First-principles data

tetragonal Hf2AuAs4 [P-4m2] was studied in RPA@r²SCAN, where its ΔEf equals -0.57 eV atom⁻¹.
Within DFT-PBEsol, orthorhombic MoCu3S4 [Imm2] is found to have a ΔEf of -0.32 eV atom⁻¹.
trigonal GaAl3N2P2 [P3m1] was studied in hybrid DFT (HSE06) (remark: doubtful: it includes the strain energy of another functional's geometry), where its ΔEf equals -0.59 eV atom⁻¹.
triclinic FeTeCl7 [P1] was studied in PET-OMat-S+D3(BJ) (machine-learned potential), where its ΔEf equals -0.98 eV atom⁻¹.
trigonal diboron triselenide [P3_121] was studied in DFT (r2SCAN), where its ΔEf equals -0.05 eV atom⁻¹.
orthorhombic ordered VS0.5Se1.5 [Pmn2_1] was studied in rev-vdW-DF2, where its ΔEf equals -0.79 eV atom⁻¹.
triclinic AlPO2Se2 [P1] was studied in DFT-PBEsol, where its ΔEf equals -1.40 eV atom⁻¹.
Within r²SCAN+SOC, ThSi2-type yttrium disilicide [I4_1/amd] is found to have a ΔEf of -0.58 eV atom⁻¹.
GeBi2Te4 [R-3m] (R-3m order with 20% unlike pairs) was studied in DFT (LDA) (remark: doubtful: it includes the strain energy of another functional's geometry), where its ΔEf equals -0.16 eV atom⁻¹. Measurements on GeBi2Te4 (alloy, R-3m) find a formation enthalpy of -114 kJ/mol (quantitative DTA).
orthorhombic La4Au3Ag [Pmm2] was studied in DFT-PBEsol, where its ΔEf equals -0.65 eV atom⁻¹.
Within hybrid DFT (HSE06), monoclinic InAl5P5Sb [Cm] (remark: doubtful: it includes the strain energy of another functional's geometry) is found to have a ΔEf of -0.54 eV atom⁻¹.
trigonal Ti2Nb2Cu3 [P3m1] was studied in PET-MAD-S 1.6 (machine-learned potential), where its ΔEf equals -0.04 eV atom⁻¹.
tetragonal Mn5Pb2Al [I4/mmm] was studied in r²SCAN-L (remark: doubtful: it includes the strain energy of another functional's geometry), where its ΔEf equals 0.29 eV atom⁻¹.
Within hybrid DFT (HSE06), hexagonal YRu3AlBi [P-6m2] (remark: doubtful) is found to have a ΔEf of -0.22 eV atom⁻¹.
monoclinic WV2SnS8 [P2/m] was studied in r²SCAN+D3(BJ) (remark: doubtful), where its ΔEf equals -0.79 eV atom⁻¹.
tetragonal ordered PtIn0.2Al0.8 [P4/mmm] was studied in RPA@r²SCAN, where its ΔEf equals -0.89 eV atom⁻¹.
Within BEEF-vdW, cubic NaPbRhH6 [F-43m] is found to have a ΔEf of -0.03 eV atom⁻¹.
monoclinic La5Si2O12 [C2/m] was studied in BLYP (remark: doubtful: it includes the strain energy of another functional's geometry), where its ΔEf equals -3.27 eV atom⁻¹.
Within OFR2, tetragonal Mn2CoPt [P4/mmm] (remark: doubtful: it includes the strain energy of another functional's geometry) is found to have a ΔEf of -0.23 eV atom⁻¹.
Within DFT-PBEsol, tetragonal La3RhTe2 [I4/mmm] is found to have a ΔEf of -1.21 eV atom⁻¹.
Within SevenNet-0 (machine-learned potential), Cs2SeS2 [Cmc21] is found to have a ΔEf of -0.85 eV atom⁻¹.
Within DFT-PBEsol, orthorhombic NaAgS [Cmme] is found to have a ΔEf of -0.58 eV atom⁻¹.
rhombohedral Au2Ag3 [R-3m] was studied in SevenNet-l3i5 (machine-learned potential), where its ΔEf equals -0.04 eV atom⁻¹.
TiPtSi [P-62m] was studied in DFT-PBEsol, where its ΔEf equals -1.03 eV atom⁻¹.